vdW-DF3-opt2 gives monoclinic indium niobate an elastic stiffness constant C33 of 272 GPa, an elastic stiffness constant C44 of 66.9 GPa and an elastic stiffness constant C66 of 58.4 GPa.

revTPSS predicts that NASICON-type RbTi2P3O12 has an average volume per atom of 13.4 Å3/atom. Experimentally, RbTi2P3O12 (R-3c) has a volume of 12.97 Å³/atom (295 K, diffraction).

OFR2 gives molybdenum sesquisulfide in P21/m an a-axis length of 6.095 Å, a unit-cell parameter b of 3.185 Å, a lattice constant c of 8.612 Å and a β angle of 102.59 deg.

G0W0 from HSE06 gives ZnTmCsTe3 in Cmcm (based on the r²SCAN-rVV10 crystal structure) (remark: 4f levels left out) a calculated energy band gap of 2.84 eV.

LC-ωPBE gives HgBaS2 in Pmc21 (based on the r²SCAN-rVV10 crystal structure) a calculated energy band gap of 6.57 eV.

revPBE gives TmNi2B2C in I4/mmm an a-axis length of 3.513 Å and a lattice constant c of 10.573 Å. Experimentally, it has a = 3.487, c = 10.586 Å (295 K, neutron diffraction).

optB88-vdW predicts that cubic sodium chlorate has an average volume per atom of 14.0 Å3/atom. Experimentally, NaClO3 (P213) has a volume of 14.05 Å³/atom (diffraction).

vdW-DF2 gives chalcopyrite copper gallium diselenide a bulk modulus B_0 of 46 GPa. In experiments on it, the bulk modulus is 71 GPa (chalcopyrite).

PET-OMATPES (a learned potential that was trained on r2SCAN), at its own relaxed structure and not DFT's gives CaCl2-type calcium bromide an average volume per atom of 33.1 Å3/atom. Experimentally, it has a volume of 32.74 Å³/atom (diffraction).

G0W0 from HSE06 gives MnGeAs2 in I-42d (on the r2SCAN structure) a calculated energy band gap of 1.80 eV.

DFT (PBEsol) predicts that h-terbium indate has an a-axis length of 6.294 Å and a lattice constant c of 12.230 Å. In experiments on it, a = 6.309, c = 12.307 Å (273 K, diffraction).

rVV10 predicts that CeIn3 in Pm-3m has a Ce spin moment of 0.82 Bohr magnetons. In experiments on CeIn3 (Pm-3m), the ordered moment is 0.6 μB (for Ce, neutron scattering).

B3LYP gives filled skutterudite Ru4CeP12 (r2SCAN-optimized structure) a calculated smallest direct band-gap energy E_g,dir of 0.73 eV. Measurements on Ru4CeP12 (Im-3) find an optical gap of 0.2 eV (filled skutterudite, optical).

RPBE predicts that CsOs2O6 in Fd-3m has an a-axis length of 10.325 Å. Measurements on it find a = 10.149 Å (β-pyrochlore).

PBE0 predicts that ruthenium sesquisilicide in Pbcn has an E_f of -0.83 eV/atom.

CAM-B3LYP predicts that InCdCsTe3 in C2/c (based on the r²SCAN-rVV10 crystal structure) has a calculated energy band gap of 4.51 eV. Experiment gives InCdCsTe3 (C2/c) a band gap of 1.78 eV (direct).